Cd4 Cu2 In1 S8 Zn1 (P-42m, #111) / r2SCAN meta-GGA / largest atomic moment: 0.31 μB / magnetisation: 0.00 T / size of the spin polarisation at Fermi level: 0.00 % / lead of parallel spins over the best other order: -7 meV per magnetic atom
Gd1 H6 Na1 Rb2 (Fm-3m, #225) / r2SCAN meta-GGA / volume: 18.8 Å³ per atom
TaMo4 (I4/mmm) / r2SCAN meta-GGA / formation energy: -0.12 eV per atom
Ge1 Sc1 Te3 (R-3, #148) / r2SCAN+D4 / volume: 31.4 Å³ per atom
CsAu (Fm-3m) / r2SCAN+rVV10 / density: 6.02 g/cm³ / energy above competing phases: 99 meV/atom / cohesive energy: 2.50 eV/atom [lab value: CsAu (CsCl type, Pm-3m): density = 7.065 g/cm³]
Ge1 Ni6 Si1 (P4/mmm, #123) / r2SCAN meta-GGA / net magnetic moment: 0.00 μB per atom
Cu1 O2 Tm1 (R-3m, #166) / HSE06 hybrid DFT (remark: 4f levels left out) / calculated band gap: 3.96 eV
Ge3 Ir1 Ni2 (Cmmm, #65) / r2SCAN meta-GGA / formation energy: -0.22 eV per atom
Ge6 Ni1 Sc2(041) surface (Cmmm, #65), no spin / r2SCAN meta-GGA / work function: 4.23 eV
Y4Bi4Sn6RuWO28 (P1) / r2SCANh / calculated band gap: 1.64 eV
ScNbFe3Ni (R3m) / r2SCAN meta-GGA / density: 7.32 g/cm³ / energy above competing phases: 68 meV/atom / cohesive energy: 4.97 eV/atom / states at Fermi level: 0.66 per eV per atom
Be1 S3 Zn2 (Cc, #9) / r2SCAN+rVV10 / volume: 17.6 Å³ per atom
Ta3W4N9 (P-31m) / r2SCAN meta-GGA / formation energy: -0.79 eV per atom
Al2 Au2 Ru1 (I4/mmm, #139) / r2SCAN meta-GGA / net magnetic moment: 0.00 μB per atom
Ni2 O11 Te2 W4 (I4/mmm, #139) / r2SCAN meta-GGA (remark: the magnetic order is undecided) / largest atomic moment: 0.51 μB / magnetisation: 0.04 T / size of the spin polarisation at Fermi level: 21 % / lead of parallel spins over the best other order: 0.0 meV per magnetic atom
Hf1 N2 Zn1 (C2/m, #12) / r2SCAN meta-GGA / calculated least direct gap: 2.82 eV
Ba4 O11 Sc2 Zr2 (P4/mmm, #123) / r2SCAN meta-GGA / formation energy: -3.50 eV per atom
Al1 Ir1 O4(010) surface (Cmmm, #65) / r2SCAN meta-GGA / adsorption energy of whole H2 in r2SCAN: -0.12 eV
Mn1 Mo2 Si2(221) surface (P4/mbm, #127) / r2SCAN meta-GGA / work function: 4.60 eV
Na₄BeC₁₂H₄(BH₄) (P3m1, #156) / r2SCAN+rVV10 / net magnetic moment: 0.00 μB per atom
Yb2NiCdSn2 (Pmc21), (011) surface / r2SCAN meta-GGA (remark: on the Yb2NiSn side of (011), with the saddle 0.32 eV below the gas) / barrier to splitting gaseous NH3 in r2SCAN: 0.00 eV
O2 Rb2 (P-62m, #189) / r2SCAN meta-GGA / net magnetic moment: 0.00 μB per atom
F1 O2 V1(110) surface (C2/c, #15) / r2SCAN+U+rVV10 / surface energy: 0.35 J/m²
As1 F1 Mo2 O8 (P-42₁m, #113) / HSE06+D3 / volume: 11.7 Å³ per atom
Ba7 F8 S3 (R-3m, #166) / r2SCAN+rVV10 (remark: or more) / hole mass in the heaviest direction: 50 mₑ
Bi4 Ge1 Te7 (P-3m1, #164), neutral germanium-site vacancy / r2SCAN+rVV10 / change of the net moment by a vacancy: 0.00 μB
orthorhombic Pr₂SiO₄Te / r2SCAN meta-GGA / volume: 16.4 Å³ per atom [lab value: volume = 16.14 Å³/atom (diffraction)]
N4 Si2 Ta1 (P-6m2, #187) / r2SCAN+rVV10 (remark: the magnetic order is undecided) / net magnetic moment: 0.12 μB per atom
rutile GeO₂ (P4₂/mnm, #136) / r2SCAN for the defects, against the other code's G0W0 band edges / p-type doping limit above G0W0's valence-band top: 1.03 eV / n-type doping limit below G0W0's conduction-band bottom: -1.06 eV
Hf3 P3 S4 Si9 Ta4 Ti1 (P4mm, #99) / r2SCAN meta-GGA / net magnetic moment: 0.00 μB per atom
Hf1 O8 Sn3 (Pmn2₁, #31) / r2SCAN meta-GGA / volume: 12.2 Å³ per atom
As6 Cd1 O24 Ti4 (P-1, #2), neutral oxygen-site vacancy, O-rich / r2SCAN meta-GGA / formation energy: 1.85 eV